Computed values

| compound | space group | functional | formation enthalpy [eV/atom] | observed |
|---|---|---|---|---|
| ZrTi2N3 | C2/m, monoclinic | r2SCAN | -1.89 | - |
| Na17Li3H2(CH3)2(CN2)8 | P1, triclinic | r2SCAN+rVV10 | -0.49 | - |
| SrCuAl3 | I4mm, tetragonal | r2SCAN | -0.30 | - |
| PdPtIn2 | P4/mmm, tetragonal | r2SCAN | -0.52 | - |
| Na2C13(BH4) | P3, trigonal | r2SCAN+rVV10 | -0.11 | - |
| Ga5GeBiAs3 | Cm | r2SCAN | -0.22 | - |
| KMo2(PO4)3 | P2_12_12_1, orthorhombic | r2SCAN+U | -2.38 | - |
| Mg10Ni3O16 | C2/m, monoclinic | HSE06 | -2.20 | - |
| RbSn2Ge3 | C2/m, monoclinic | r2SCAN | -0.05 | - |
| CuAu-type CuInS2 | - | r2SCAN | -0.64 | CuInS2 (I-42d): formation enthalpy -221.7 kJ/mol |
| Ti2TcFe | R-3m, rhombohedral | r2SCAN | -0.37 | - |
| YAu3Sc2O6 | P6_3/mcm, hexagonal | HSE06 | -2.31 | - |
| Pt14CuGe | P2, monoclinic | r2SCAN | -0.08 | - |
| RbBa2Sr2Ca2H5S4 | C2/m, monoclinic | r2SCAN | -1.47 | - |
| SnO(SO4) | C2/c, monoclinic | r2SCAN | -1.51 | - |
| Nb6O | Pmma | r2SCAN | -0.60 | - |
| NaSr2Si2PN6 | P2_1/c, monoclinic | PBEsol | -1.08 | - |
| HgSn11(C2O4)12 | C2 | r2SCAN+rVV10 | -1.23 | - |
| Cu21W11Se2S42 | C2, monoclinic | r2SCAN | -0.53 | - |
| MgCdS2 | R32 | HSE06 | -1.09 | - |
| Ca7Ge2S6 | R-3m, rhombohedral | r2SCAN+rVV10 | -2.10 | - |
| Na2SiO3 | Pnma, orthorhombic | r2SCAN | -2.56 | Na2SiO3 (Cmc21): formation enthalpy -1554.9 kJ/mol (298 K) |
| Rh2Ir2Si3As | P2_1/c, monoclinic | r2SCAN | -0.73 | - |
| Sc3N2H2 | R-3m, rhombohedral | r2SCAN | -1.56 | - |